Relaxed structures from a DFT study of interstitial Ag in Bi2Te3 (R-3m)

They can include metastable forms and reference structures, such as a clean host or a free molecule. Learned potentials proposed many of the starting structures, and made any amorphous part.

A periodic cell (AgBi20Te30, charge +1), relaxed in r2SCAN+rVV10:
51
Lattice="-10.9873 3.8061 0 -2.1975 6.3435 -10.4599 -2.1975 -8.8809 -10.4599" pbc="T T T"
Bi -13.175 -0.016 -18.859
Bi -8.788 -0.034 -18.862
Te -10.999 -1.306 -17.097
Te -6.625 -1.324 -17.104
Te -13.223 2.491 -17.129
Te -13.17 -2.498 -14.287
Te -8.786 -2.48 -14.273
Te -4.374 -2.47 -14.28
Te -10.978 1.323 -14.281
Te -13.155 5.124 -14.268
Te -6.585 1.296 -14.194
Te -8.772 5.121 -14.211
Bi -6.594 -3.777 -12.55
Bi -13.196 0.013 -12.562
Bi -10.992 -3.786 -12.523
Bi -8.852 0.006 -12.511
Bi -4.357 0.014 -12.498
Bi -10.997 3.818 -12.525
Bi -13.136 7.602 -12.498
Bi -6.567 3.821 -12.383
Te -8.789 -5.064 -10.474
Te -4.402 -5.082 -10.484
Te -11.02 -1.263 -10.458
Te -6.613 -1.263 -10.477
Te -13.178 2.527 -10.476
Te -8.787 2.551 -10.45
Te -10.951 6.344 -10.463
Te -13.178 10.142 -10.453
Te -4.367 2.53 -10.448
Te -6.581 6.35 -10.442
Bi -4.412 -2.549 -8.546
Bi -2.231 -6.421 -8.43
Bi -8.838 -2.525 -8.431
Bi -10.968 1.263 -8.399
Bi -6.623 1.256 -8.427
Bi -2.132 1.263 -8.413
Bi -4.386 5.044 -8.378
Bi -8.774 5.064 -8.362
Te -2.202 -3.852 -6.718
Te -6.643 -3.835 -6.698
Te -8.813 -0.046 -6.658
Te -4.398 -0.023 -6.727
Te -2.195 3.748 -6.652
Te -6.604 3.742 -6.646
Te -10.991 3.755 -6.642
Ag -4.385 -2.547 -5.243
Te -2.141 -1.237 -3.777
Te -8.746 2.585 -3.793
Te -4.356 2.594 -3.827
Bi -2.198 1.302 -2.065
Bi -6.553 1.345 -2.038

A periodic cell (AgBi20Te30, charge -1), relaxed in r2SCAN+rVV10:
51
Lattice="-10.9873 3.8061 0 -2.1975 6.3435 -10.4599 -2.1975 -8.8809 -10.4599" pbc="T T T"
Bi -13.131 -0.053 -18.886
Bi -8.723 0.056 -18.882
Te -6.586 -1.345 -17.155
Te -13.193 2.428 -17.155
Te -10.917 -1.259 -17.129
Te -13.129 -2.568 -14.373
Te -8.733 -2.515 -14.259
Te -4.373 -2.543 -14.274
Te -10.952 1.281 -14.272
Te -13.185 5.042 -14.323
Te -6.611 1.315 -14.227
Te -8.787 5.124 -14.244
Bi -13.172 -0.001 -12.579
Bi -11.046 3.808 -12.568
Bi -6.559 -3.799 -12.495
Bi -10.979 -3.747 -12.524
Bi -8.798 -0.014 -12.488
Bi -4.396 0 -12.546
Bi -13.142 7.588 -12.496
Bi -6.704 3.78 -12.407
Te -8.768 -5.062 -10.457
Te -2.235 -1.305 -10.52
Te -4.402 2.499 -10.476
Te -10.99 6.307 -10.482
Te -6.542 6.387 -10.471
Te -13.142 10.04 -10.536
Te -4.326 -4.995 -10.435
Te -10.994 -1.264 -10.432
Te -6.579 -1.269 -10.438
Te -8.92 2.536 -10.432
Bi -2.181 -6.566 -8.509
Bi -6.724 1.28 -8.504
Bi -8.79 -2.535 -8.424
Bi -2.199 1.252 -8.406
Bi -4.388 5.018 -8.434
Bi -8.712 5.171 -8.437
Bi -4.307 -2.483 -8.302
Bi -11.137 1.262 -8.331
Te -2.237 -4.105 -6.707
Te -6.575 -3.802 -6.657
Te -8.876 -0.013 -6.678
Te -6.624 3.779 -6.713
Te -2.194 3.765 -6.7
Te -4.589 0.302 -6.551
Te -10.864 4.002 -6.552
Ag -2.257 -1.306 -6.329
Te -8.767 2.586 -3.791
Te -4.361 2.6 -3.809
Te -2.244 -1.237 -3.56
Bi -6.59 1.292 -2.067
Bi -2.167 1.422 -2

A periodic cell (AgBi38Te57, charge +1), relaxed in r2SCAN+rVV10:
96
Lattice="-4.3949 10.1496 -10.4599 -15.3822 3.8061 0 -4.3949 12.687 10.4599" pbc="T T T"
Te -4.393 10.148 -10.448
Bi -17.584 12.682 -8.415
Bi -13.192 12.677 -8.408
Bi -8.79 12.702 -8.385
Te -4.387 7.605 -6.684
Te -15.386 11.419 -6.69
Te -10.99 11.428 -6.682
Te -6.586 11.432 -6.686
Te -17.576 15.229 -6.71
Te -13.192 15.229 -6.707
Te -8.804 15.242 -6.703
Te -10.993 6.333 -3.775
Te -6.59 6.334 -3.779
Te -17.579 10.149 -3.771
Te -13.195 10.158 -3.778
Te -8.792 10.15 -3.781
Te -4.397 10.153 -3.785
Te -15.396 13.975 -3.772
Te -10.983 13.975 -3.768
Te -6.591 13.968 -3.78
Te -17.577 17.777 -3.775
Te -8.78 17.762 -3.752
Te -13.174 17.759 -3.699
Bi -8.791 5.061 -2.076
Bi -4.389 5.084 -2.052
Bi -10.999 8.88 -2.077
Bi -6.591 8.877 -2.074
Bi -17.596 12.69 -2.06
Bi -13.202 12.711 -2.079
Bi -8.787 12.693 -2.072
Bi -19.773 16.505 -2.081
Bi -13.185 5.071 -2.038
Bi -15.379 8.887 -2.047
Bi -15.418 16.502 -2.029
Bi -10.937 16.486 -2.003
Bi -6.585 16.494 -2.042
Bi -17.596 20.287 -2.01
Bi -8.747 20.278 -2.002
Bi -13.17 20.301 -1.868
Te -10.984 3.795 -0.002
Te -6.594 3.807 0.001
Te -2.201 3.816 0.002
Te -13.188 7.614 -0.014
Te -8.794 7.603 -0.031
Te -4.4 7.618 -0.017
Te -15.395 11.43 -0.017
Te -11 11.425 -0.035
Te -6.586 11.424 -0.029
Te -17.586 15.232 -0.009
Te -13.199 15.233 -0.004
Te -8.78 15.217 0.002
Te -19.774 19.024 0.007
Te -15.392 19.025 0.026
Te -10.974 19.023 0.03
Te -21.964 22.827 0.01
Te -17.574 22.829 0.015
Te -13.182 22.846 0.033
Bi -8.807 10.15 1.867
Bi -15.382 6.348 2.036
Bi -10.989 6.303 2.002
Bi -6.616 6.311 2.006
Bi -17.595 10.164 2.036
Bi -13.229 10.172 1.997
Bi -4.382 10.162 2.007
Bi -6.559 13.948 2.026
Bi -15.392 13.956 2.04
Bi -11.041 13.963 2
Bi -8.773 17.739 2.076
Bi -17.587 17.751 2.078
Bi -13.188 17.756 2.07
Bi -19.764 21.567 2.057
Bi -15.386 21.571 2.074
Bi -10.977 21.569 2.075
Te -15.39 8.898 3.745
Te -11.004 8.883 3.687
Te -6.592 8.873 3.694
Te -13.196 12.685 3.749
Te -8.804 12.695 3.697
Te -17.593 12.694 3.755
Te -19.782 16.478 3.771
Te -15.386 16.482 3.777
Te -10.989 16.474 3.764
Te -6.582 16.474 3.769
Te -17.583 20.296 3.783
Te -13.184 20.298 3.781
Ag -8.789 10.15 5.225
Te -15.372 11.411 6.703
Te -17.572 15.21 6.712
Te -13.169 15.205 6.704
Te -8.783 15.22 6.705
Te -19.781 19.026 6.709
Te -10.991 11.426 6.766
Te -6.579 11.419 6.77
Bi -15.368 13.941 8.422
Bi -10.964 13.988 8.455
Bi -6.591 13.997 8.456

A periodic cell (AgBi20Te30, charge +1), relaxed in r2SCAN+rVV10:
51
Lattice="-10.9873 3.8061 0 -2.1975 6.3435 -10.4599 -2.1975 -8.8809 -10.4599" pbc="T T T"
Bi -13.158 -0.021 -18.855
Bi -8.782 0.001 -18.848
Te -10.974 -1.319 -17.129
Te -6.607 -1.322 -17.12
Te -13.232 2.477 -17.132
Te -8.833 2.493 -17.096
Te -13.134 -2.462 -14.275
Te -8.764 -2.5 -14.303
Te -4.374 -2.482 -14.279
Te -10.972 1.323 -14.295
Te -6.596 1.313 -14.255
Te -13.185 5.117 -14.286
Te -8.779 5.121 -14.248
Bi -8.817 -0.005 -12.561
Bi -11.026 3.822 -12.554
Bi -10.964 -3.786 -12.532
Bi -6.595 -3.779 -12.547
Bi -4.407 0.006 -12.516
Bi -13.179 0.053 -12.526
Bi -13.095 7.555 -12.469
Bi -6.7 3.763 -12.438
Te -8.78 -5.071 -10.463
Te -4.394 -5.025 -10.451
Te -6.608 -1.286 -10.466
Te -2.22 -1.264 -10.455
Te -8.891 2.507 -10.457
Te -4.391 2.53 -10.458
Te -10.951 6.325 -10.456
Te -6.529 6.373 -10.47
Te -13.155 10.128 -10.469
Te -10.997 -1.256 -10.449
Bi -2.206 -6.466 -8.51
Bi -6.694 1.289 -8.537
Bi -8.664 5.134 -8.514
Bi -8.814 -2.56 -8.392
Bi -4.458 -2.544 -8.404
Bi -11.026 1.22 -8.394
Bi -2.187 1.299 -8.431
Bi -4.376 5.052 -8.384
Te -8.818 -0.037 -6.68
Te -4.56 0.036 -6.695
Te -6.612 3.753 -6.706
Te -2.192 3.761 -6.651
Te -10.839 3.857 -6.722
Te -2.271 -4.002 -6.618
Ag -2.178 -1.272 -6.208
Te -8.755 2.579 -3.794
Te -4.345 2.59 -3.812
Te -2.21 -1.252 -3.487
Bi -6.557 1.306 -2.069
Bi -2.149 1.407 -2.019

A periodic cell (AgBi20Te30, charge +1), relaxed in HSE06:
51
Lattice="-10.9873 3.8061 0 -2.1975 6.3435 -10.4599 -2.1975 -8.8809 -10.4599" pbc="T T T"
Bi -13.175 -0.018 -18.869
Bi -8.784 -0.041 -18.871
Te -13.216 2.498 -17.159
Te -10.996 -1.302 -17.129
Te -6.62 -1.319 -17.13
Te -13.17 -2.501 -14.257
Te -4.377 -2.479 -14.253
Te -10.981 1.313 -14.253
Te -8.788 -2.487 -14.248
Te -6.586 1.286 -14.16
Te -13.155 5.117 -14.238
Te -8.78 5.119 -14.169
Bi -13.2 0.012 -12.552
Bi -10.993 -3.787 -12.516
Bi -6.597 -3.774 -12.541
Bi -8.857 0.002 -12.504
Bi -4.355 0.01 -12.489
Bi -11.002 3.812 -12.516
Bi -13.129 7.597 -12.485
Bi -6.57 3.819 -12.362
Te -8.789 -5.064 -10.471
Te -4.403 -5.08 -10.482
Te -11.017 -1.263 -10.46
Te -6.609 -1.26 -10.478
Te -13.178 2.53 -10.474
Te -8.79 2.548 -10.453
Te -10.953 6.34 -10.465
Te -13.179 10.14 -10.455
Te -4.371 2.531 -10.447
Te -6.578 6.351 -10.444
Bi -4.412 -2.55 -8.566
Bi -2.228 -6.429 -8.443
Bi -8.84 -2.521 -8.443
Bi -10.964 1.267 -8.41
Bi -6.625 1.259 -8.436
Bi -2.126 1.268 -8.421
Bi -4.385 5.045 -8.385
Bi -8.771 5.065 -8.374
Te -2.197 -3.851 -6.759
Te -4.395 -0.017 -6.765
Te -6.644 -3.837 -6.737
Te -8.812 -0.04 -6.687
Te -10.987 3.764 -6.67
Te -6.604 3.75 -6.674
Te -2.195 3.757 -6.677
Ag -4.385 -2.546 -5.24
Te -8.753 2.58 -3.768
Te -4.363 2.59 -3.793
Te -2.14 -1.235 -3.728
Bi -2.197 1.312 -2.055
Bi -6.558 1.352 -2.024

A periodic cell (AgBi20Te30, net moment 1 μB), relaxed in HSE06:
51
Lattice="-10.9873 3.8061 0 -2.1975 6.3435 -10.4599 -2.1975 -8.8809 -10.4599" pbc="T T T"
Bi -13.168 -0.016 -18.877
Bi -8.78 -0.042 -18.868
Te -13.215 2.503 -17.168
Te -10.996 -1.3 -17.145
Te -6.621 -1.314 -17.139
Te -13.169 -2.504 -14.242
Te -8.792 -2.493 -14.242
Te -4.38 -2.483 -14.249
Te -10.984 1.314 -14.24
Te -13.158 5.112 -14.234
Te -8.785 5.116 -14.169
Te -6.59 1.268 -14.148
Bi -11 -3.788 -12.508
Bi -6.596 -3.771 -12.546
Bi -13.202 0.015 -12.548
Bi -8.858 -0.007 -12.496
Bi -4.369 0.016 -12.49
Bi -11.014 3.811 -12.513
Bi -13.136 7.602 -12.49
Bi -6.58 3.819 -12.364
Te -8.789 -5.058 -10.47
Te -4.407 -5.082 -10.483
Te -11.024 -1.269 -10.459
Te -6.607 -1.259 -10.475
Te -13.179 2.531 -10.468
Te -8.789 2.546 -10.458
Te -4.373 2.529 -10.451
Te -10.945 6.345 -10.467
Te -13.18 10.135 -10.456
Te -6.573 6.352 -10.443
Bi -4.401 -2.549 -8.563
Bi -2.224 -6.418 -8.44
Bi -8.833 -2.526 -8.438
Bi -10.954 1.267 -8.413
Bi -6.612 1.254 -8.436
Bi -2.125 1.276 -8.429
Bi -4.385 5.041 -8.38
Bi -8.767 5.063 -8.378
Te -2.194 -3.848 -6.758
Te -4.392 0.001 -6.776
Te -6.631 -3.819 -6.735
Te -8.81 -0.035 -6.692
Te -10.984 3.762 -6.685
Te -6.601 3.754 -6.677
Te -2.19 3.763 -6.683
Ag -4.387 -2.544 -5.237
Te -8.754 2.575 -3.758
Te -4.361 2.584 -3.786
Te -2.153 -1.253 -3.733
Bi -2.201 1.313 -2.059
Bi -6.561 1.343 -2.027

A periodic cell (AgBi20Te30, charge -1), relaxed in HSE06:
51
Lattice="-10.9873 3.8061 0 -2.1975 6.3435 -10.4599 -2.1975 -8.8809 -10.4599" pbc="T T T"
Bi -13.13 -0.048 -18.89
Bi -8.725 0.05 -18.887
Te -6.587 -1.352 -17.193
Te -10.922 -1.262 -17.162
Te -13.198 2.429 -17.181
Te -13.131 -2.567 -14.34
Te -13.186 5.025 -14.299
Te -8.732 -2.505 -14.222
Te -4.367 -2.54 -14.237
Te -10.953 1.278 -14.247
Te -6.612 1.314 -14.196
Te -8.787 5.128 -14.204
Bi -13.17 0.002 -12.572
Bi -11.049 3.807 -12.565
Bi -6.56 -3.799 -12.492
Bi -10.981 -3.744 -12.522
Bi -8.8 -0.008 -12.481
Bi -4.393 0.006 -12.541
Bi -13.146 7.591 -12.495
Bi -6.7 3.781 -12.406
Te -8.77 -5.062 -10.456
Te -2.234 -1.307 -10.52
Te -4.402 2.497 -10.477
Te -10.996 6.306 -10.486
Te -6.546 6.386 -10.474
Te -13.145 10.031 -10.543
Te -4.323 -4.994 -10.432
Te -10.993 -1.262 -10.428
Te -6.579 -1.268 -10.438
Te -8.911 2.535 -10.436
Bi -2.178 -6.575 -8.513
Bi -6.718 1.277 -8.501
Bi -8.788 -2.543 -8.429
Bi -2.203 1.26 -8.403
Bi -4.39 5.011 -8.438
Bi -8.711 5.168 -8.443
Bi -4.299 -2.491 -8.306
Bi -11.133 1.26 -8.34
Te -2.229 -4.105 -6.75
Te -6.567 -3.813 -6.695
Te -8.882 -0.024 -6.716
Te -6.628 3.779 -6.741
Te -2.19 3.761 -6.727
Te -4.581 0.328 -6.566
Te -10.868 4.015 -6.586
Ag -2.258 -1.304 -6.316
Te -8.772 2.593 -3.765
Te -4.366 2.601 -3.779
Te -2.243 -1.232 -3.528
Bi -6.6 1.299 -2.064
Bi -2.171 1.427 -1.996

A periodic cell (AgBi20Te30, charge +1), relaxed in DD-RSH-CAM:
51
Lattice="-10.9873 3.8061 0 -2.1975 6.3435 -10.4599 -2.1975 -8.8809 -10.4599" pbc="T T T"
Bi -13.176 -0.018 -18.858
Bi -8.787 -0.045 -18.865
Te -10.999 -1.306 -17.1
Te -6.622 -1.323 -17.103
Te -13.218 2.494 -17.131
Te -13.166 -2.498 -14.285
Te -8.785 -2.483 -14.276
Te -4.375 -2.476 -14.281
Te -10.979 1.318 -14.281
Te -13.153 5.121 -14.266
Te -6.584 1.277 -14.173
Te -8.787 5.131 -14.185
Bi -6.596 -3.775 -12.551
Bi -13.198 0.013 -12.563
Bi -10.991 -3.787 -12.526
Bi -8.859 0 -12.51
Bi -4.349 0.007 -12.495
Bi -11.004 3.812 -12.523
Bi -13.124 7.596 -12.492
Bi -6.569 3.819 -12.369
Te -8.789 -5.061 -10.47
Te -4.402 -5.08 -10.482
Te -11.022 -1.264 -10.461
Te -6.612 -1.26 -10.479
Te -13.174 2.527 -10.471
Te -8.793 2.551 -10.455
Te -10.947 6.342 -10.464
Te -13.179 10.138 -10.457
Te -4.368 2.53 -10.446
Te -6.579 6.35 -10.444
Bi -4.413 -2.55 -8.56
Bi -2.229 -6.432 -8.436
Bi -8.845 -2.519 -8.436
Bi -10.961 1.267 -8.402
Bi -6.631 1.262 -8.431
Bi -2.124 1.271 -8.414
Bi -4.387 5.045 -8.374
Bi -8.772 5.065 -8.363
Te -4.398 -0.009 -6.752
Te -2.189 -3.861 -6.744
Te -6.658 -3.847 -6.721
Te -8.813 -0.044 -6.659
Te -6.608 3.746 -6.646
Te -10.989 3.76 -6.643
Te -2.197 3.755 -6.65
Ag -4.386 -2.546 -5.24
Te -8.75 2.584 -3.795
Te -4.36 2.593 -3.821
Te -2.127 -1.226 -3.745
Bi -2.195 1.315 -2.062
Bi -6.557 1.356 -2.031

A periodic cell (AgBi20Te30, net moment 1 μB), relaxed in DD-RSH-CAM:
51
Lattice="-10.9873 3.8061 0 -2.1975 6.3435 -10.4599 -2.1975 -8.8809 -10.4599" pbc="T T T"
Bi -13.169 -0.018 -18.866
Bi -8.782 -0.046 -18.862
Te -11 -1.302 -17.115
Te -6.624 -1.316 -17.111
Te -13.217 2.498 -17.138
Te -13.165 -2.502 -14.271
Te -8.789 -2.49 -14.272
Te -4.379 -2.479 -14.281
Te -10.981 1.319 -14.27
Te -13.155 5.114 -14.262
Te -6.586 1.26 -14.164
Te -8.791 5.128 -14.187
Bi -6.595 -3.771 -12.557
Bi -13.2 0.014 -12.561
Bi -10.997 -3.787 -12.518
Bi -8.86 -0.01 -12.504
Bi -4.363 0.013 -12.495
Bi -11.015 3.811 -12.521
Bi -13.129 7.599 -12.497
Bi -6.578 3.818 -12.371
Te -8.789 -5.055 -10.469
Te -4.407 -5.081 -10.484
Te -11.03 -1.269 -10.459
Te -6.61 -1.259 -10.476
Te -13.175 2.529 -10.465
Te -8.793 2.549 -10.461
Te -4.37 2.529 -10.45
Te -10.94 6.346 -10.466
Te -13.18 10.132 -10.457
Te -6.574 6.351 -10.442
Bi -4.404 -2.55 -8.556
Bi -2.226 -6.422 -8.433
Bi -8.839 -2.523 -8.43
Bi -10.951 1.267 -8.405
Bi -6.618 1.257 -8.43
Bi -2.123 1.28 -8.42
Bi -4.388 5.041 -8.369
Bi -8.768 5.063 -8.366
Te -4.396 0.009 -6.761
Te -2.186 -3.858 -6.741
Te -6.645 -3.83 -6.717
Te -8.812 -0.038 -6.663
Te -10.987 3.759 -6.655
Te -2.193 3.762 -6.653
Te -6.604 3.749 -6.645
Ag -4.388 -2.544 -5.236
Te -2.14 -1.243 -3.75
Te -8.751 2.58 -3.788
Te -4.357 2.586 -3.815
Bi -2.199 1.317 -2.065
Bi -6.559 1.348 -2.034

A periodic cell (AgBi20Te30, charge -1), relaxed in DD-RSH-CAM:
51
Lattice="-10.9873 3.8061 0 -2.1975 6.3435 -10.4599 -2.1975 -8.8809 -10.4599" pbc="T T T"
Bi -13.131 -0.048 -18.877
Bi -8.729 0.05 -18.876
Te -6.59 -1.349 -17.159
Te -10.923 -1.266 -17.13
Te -13.201 2.432 -17.149
Te -13.129 -2.565 -14.379
Te -8.726 -2.503 -14.252
Te -4.365 -2.537 -14.264
Te -10.954 1.284 -14.275
Te -13.182 5.029 -14.334
Te -6.612 1.315 -14.227
Te -8.783 5.13 -14.233
Bi -13.169 -0.003 -12.582
Bi -4.393 0.004 -12.553
Bi -11.048 3.808 -12.575
Bi -6.558 -3.802 -12.502
Bi -10.979 -3.741 -12.534
Bi -8.8 -0.008 -12.494
Bi -13.138 7.58 -12.503
Bi -6.702 3.778 -12.412
Te -8.771 -5.06 -10.457
Te -2.236 -1.308 -10.523
Te -4.403 2.499 -10.474
Te -10.989 6.307 -10.482
Te -6.543 6.388 -10.476
Te -13.145 10.034 -10.542
Te -4.324 -4.99 -10.427
Te -10.992 -1.263 -10.431
Te -6.581 -1.27 -10.442
Te -8.916 2.536 -10.438
Bi -2.18 -6.574 -8.508
Bi -6.725 1.274 -8.497
Bi -8.789 -2.541 -8.418
Bi -2.202 1.256 -8.397
Bi -4.392 5.015 -8.425
Bi -8.707 5.167 -8.436
Bi -4.309 -2.49 -8.304
Bi -11.127 1.26 -8.336
Te -2.232 -4.117 -6.725
Te -6.571 -3.817 -6.664
Te -8.884 -0.026 -6.683
Te -6.628 3.768 -6.713
Te -2.193 3.756 -6.698
Te -10.854 4.009 -6.558
Te -4.599 0.323 -6.542
Ag -2.258 -1.302 -6.309
Te -8.771 2.598 -3.794
Te -4.363 2.604 -3.813
Te -2.241 -1.227 -3.523
Bi -6.597 1.3 -2.077
Bi -2.168 1.439 -2.004
